Calculated properties

## Ni3As2O8 (Cmce)
PBE+U results
lattice constant a: 6.016 Å
lattice constant b: 11.39 Å
lattice constant c: 8.276 Å
experimental value: a = 5.943, b = 11.263, c = 8.164 Å (diffraction, on the paper's own axes)

## Sn3GeSi2N8 (Pm), -2.25% biaxial strain in the (001) plane, other dimensions held
PET-OMAD-S (machine-learned potential) results
energy relative to the unstrained cell: 13.86 meV/atom
mean in-plane stress, positive in tension: -7.588 GPa

## Zn2V2Nb2O9 (P-3c1)
PBE+U results
lattice constant a: 5.319 Å
lattice constant c: 14.50 Å

## W2MoO9 (#164)
DFT (PBE) results
remark: doubtful: it includes the strain energy of another functional's geometry
formation energy: -2.07 eV/atom

## Ba2TiSnO6 (P4/mmm)
rigid-ion Morse (force field) results
volume: 13.4 Å³/atom

## Co3Fe (#12)
EAM (force field) results
bulk modulus: 164 GPa

## TlNbSi2 (#186)
DFT (PBE) results
density: 7.201 g/cm³
mean distance to the nearest neighbour: 2.603 Å
lattice constant a: 3.512 Å
lattice constant c: 15.26 Å
mean distance from the Si site to its first shell of neighbours: 2.439 Å

## Co5Ni (#10)
DFT (PBEsol) results
computed band gap: 0.00 eV

## Ca2PH (#156)
vdW-DF-cx results
formation energy: -0.91 eV/atom

## HfZr4NbN6 (#8), under biaxial strain of -1.5% in the (001) plane
optB86b-vdW results
computed band gap: 0.00 eV

## Li2FeTe2 (P-4m2), spins ferromagnetic
DFT (PBEsol) results
remark: doubtful: it includes the strain energy of another functional's geometry
formation energy: -0.40 eV/atom

## NaAlSSe (#160)
PET-MAD-S 1.6 (machine-learned potential) results
elastic constant C44: 4.91 GPa
Poisson's ratio (Hill average): 0.346